First-principles data

According to PET-OMat-S (machine-learned potential), L12 Rh3Ti (remark: without LO-TO splitting) has a top zone-centre optical mode of 212 cm-1.

According to MACE-MPA-0 (machine-learned potential), ScCdNi4 in F-43m (+1% uniaxial strain along [001]) (remark: without LO-TO splitting) has a top zone-centre optical mode of 276 cm-1.

According to r2SCAN, AlGaSeTe3Zn in P1, #1 (remark: without LO-TO splitting) has a top zone-centre optical mode of 336 cm-1.

At the HSE12s level, HfNi2Pt in P4/mmm, #123 (remark: without LO-TO splitting) shows a top zone-centre optical mode of 230 cm-1.

At the HSE06 level, Al2In2P3Sb in R3m, #160 (+2% biaxial strain in the (11-20) plane, other dimensions held) (remark: without LO-TO splitting) shows a top zone-centre optical mode of 421 cm-1.

At the MACE-MPA-0 (machine-learned potential) level, Ba2LuO6Zr in C2/m, #12 (remark: without LO-TO splitting) shows a top zone-centre optical mode of 690 cm-1.

At the r²SCAN+rVV10 level, HfPtS2Se2 in C2/m (remark: without LO-TO splitting) shows a top zone-centre optical mode of 333 cm-1.

At the HSE06+D3 level, 2H-CrS2 (+5.4% shear strain between [11-20] and [0001]) (remark: without LO-TO splitting) shows a top zone-centre optical mode of 555 cm-1.

According to PBEsol, AlBGaInP4 in Pm, #6 (-3.6% uniaxial strain along [001], other dimensions held) (remark: without LO-TO splitting) has a top zone-centre optical mode of 671 cm-1.

According to PBEsol, ZnCdP4 in Pc (+4.5% shear strain between [010] and [001]) (remark: without LO-TO splitting) has a top zone-centre optical mode of 466 cm-1.

At the r2SCAN level, Sn4CdPbS2Te4 in Cm (remark: without LO-TO splitting) shows a top zone-centre optical mode of 255 cm-1.

According to rVV10, Sr2CdI6 in P-31m (remark: without LO-TO splitting) has a top zone-centre optical mode of 138 cm-1.

At the N12 level, Ti2CuGe in P4/mmm (remark: without LO-TO splitting) shows a top zone-centre optical mode of 324 cm-1.

At the HSEsol level, Ca2N3Ta in C2/c, #15 (remark: without LO-TO splitting) shows a top zone-centre optical mode of 800 cm-1.

At the r2SCAN level, Al3Ni5 in Cmmm, #65 (+3% biaxial strain in the (010) plane, other dimensions held) (remark: without LO-TO splitting) shows a top zone-centre optical mode of 364 cm-1.

According to r2SCAN, CdS4Zn3 in R3m, #160 (at 3 GPa) (remark: without LO-TO splitting) has a top zone-centre optical mode of 362 cm-1.

At the BLYP level, AlAsO4 in F-43m, #216 (remark: without LO-TO splitting) shows a top zone-centre optical mode of 1043 cm-1.

At the r²SCAN+D3(BJ) level, 3R-InSe (-1% uniaxial strain along [1-100]) (remark: without LO-TO splitting) shows a top zone-centre optical mode of 230 cm-1. When unstrained InSe (gamma (layered), R3m) is measured, the highest zone-centre phonon is 227 cm⁻¹ (Raman).

At the HSE06 level, CuRh2Zr in P4/mmm, #123 (remark: without LO-TO splitting) shows a top zone-centre optical mode of 220 cm-1.

At the PBEsol level, isoferroplatinum (FePt3) (+1.6% biaxial strain in the (001) plane) (remark: not the ground state; without LO-TO splitting) shows a top zone-centre optical mode of 192 cm-1.

According to HSE06, F6Li2MoNa in R-3, #148 (-3% uniaxial strain along [0001]) (remark: without LO-TO splitting) has a top zone-centre optical mode of 537 cm-1.

At the PBEsol level, S2TeZn3 in P63mc, #186 (remark: without LO-TO splitting) shows a top zone-centre optical mode of 333 cm-1.

According to SevenNet-0 (machine-learned potential), La2RuCuC in P4/mmm (remark: without LO-TO splitting) has a top zone-centre optical mode of 670 cm-1.

According to PBEsol, TiPtSi in P63mc (remark: without LO-TO splitting) has a top zone-centre optical mode of 344 cm-1.